r2SCAN+rVV10 predicts that orthorhombic CoNi₂Bi₂S₂ [No. 24] has an average volume per atom of 18 Å³ per atom. r2SCAN+rVV10 predicts that trigonal SrMgBiI [No. 164] has an average volume per atom of 37 Å³ per atom. HSE predicts that SnGeO4 [Cmmm] has an average volume per atom of 11 Å³ per atom. r2SCAN+rVV10 gives orthorhombic Be₈Hf₉Te₈ [No. 25] an average volume per atom of 20 Å³ per atom. Experimentally, BaAg2GeS4 (I-42m) has a volume of 23.36 Å³/atom (diffraction). r²SCAN gives tetragonal BaAg₂GeS₄ [No. 121] an average volume per atom of 24 Å³ per atom. r²SCAN gives orthorhombic Ca₄H₅(NH)(NH₂) [No. 26] an average volume per atom of 12 Å³ per atom. Experimentally, Sm3Ru2Ge4 (C2/m) has a volume of 20.09 Å³/atom (diffraction). r²SCAN gives monoclinic Sm₃Ru₂Ge₄ [No. 12] an average volume per atom of 21 Å³ per atom. r²SCAN gives rhombohedral RbHf₄Zr₂TiN₈ [No. 166] an average volume per atom of 12 Å³ per atom. r²SCAN gives trigonal MgMnW₃N₅ [No. 156] an average volume per atom of 10 Å³ per atom. r2SCAN0 gives monoclinic Cs₁₅Ca₁₆NiI₁₆Br₃₂ [No. 8] an average volume per atom of 39 Å³ per atom. HSE predicts that monoclinic Pb₁₅RhS₃₂ [No. 5] has an average volume per atom of 24 Å³ per atom. r²SCAN gives tetragonal CsMgTaO₄ [No. 82] an average volume per atom of 22 Å³ per atom. r²SCAN predicts that cubic MgIrSn [No. 216] has an average volume per atom of 20 Å³ per atom. r²SCAN predicts that orthorhombic IrB (iridium monoboride) [No. 63] has an average volume per atom of 12 Å³ per atom. r²SCAN gives monoclinic MnRhPdGa [No. 11] an average volume per atom of 14 Å³ per atom. r2SCAN+rVV10 predicts that trigonal In₂Al₂Si₁₁C₁₁O₆ [No. 156] has an average volume per atom of 11 Å³ per atom.